First-principles data

compound & symmetry & case & method & result & observed \\
\hline
Na3Mn4O8 & C2/m & - & DFT (PBE) & computed minimum direct energy gap 0.13 eV & - \\
Zn2Fe3O6 & C2/m & - & r2SCAN+U & V/N 11 Å³ per atom & - \\
CsAg2As & I41/amd & - & hybrid DFT (HSE06) & computed minimum direct energy gap 1.27 eV & - \\
MgAlF5 & Immm & start: r²SCAN & GW (G0W0 from r2SCAN) & computed band gap 12.3 eV & - \\
Ruddlesden-Popper Sr2TiO4 & I4/mmm & - & hybrid DFT (HSE06) & V/N 14 Å³ per atom & volume 13.58 Å³/atom (diffraction) \\
Sr3AsN & Pm-3m & - & DFT (PBE) & ρ 4.37 g/cc; cohesive energy 3.49 eV per atom & - \\
Ti2ClF5 & Cm & - & r2SCAN+U & formation energy from the elements -3.4 eV per atom & - \\
LiAlS2 & R-3m & - & r2SCAN+rVV10 & magnetic moment 0.0 Bohr magnetons per atom & - \\
Hf2FeSi2 & C2/m & - & DFT (PBEsol) & formation energy from the elements -0.9 eV per atom & - \\
Mg3B2N4 & Ccce & - & DFT (r2SCAN) & magnetic moment 0.0 Bohr magnetons per atom & - \\
Rb3KO2 & R3m & - & hybrid DFT (HSE06) & magnetic moment 0.0 Bohr magnetons per atom & - \\
LaCo2Ge2 & I4/mmm & - & DFT (r2SCAN) & largest atomic magnetic moment 1.15 μB; magnetization 0.00 T; magnitude of the spin polarization at the Fermi level 0.0 %; magnetic energy difference ΔE = E_other − EFM (lowest-energy other order) -26 meV per magnetic atom & - \\
K2AgF5 & C2 & - & DFT (r2SCAN) & ρ 3.09 g/cc; cohesive energy 3.24 eV per atom & - \\
MgGaO(PO4) & C2/m & - & DFT (r2SCAN) & formation energy from the elements -2.5 eV per atom & - \\
NiI2 & Fd-3m & - & r2SCAN+rVV10 & formation energy from the elements -0.3 eV per atom & NiI2 (R-3m): formation enthalpy -22.4 kcal/mol, or -0.324 eV/atom (298 K) \\
Li4PdSe2S & C2/m & - & optB86b-vdW & magnetic moment 0.0 Bohr magnetons per atom & - \\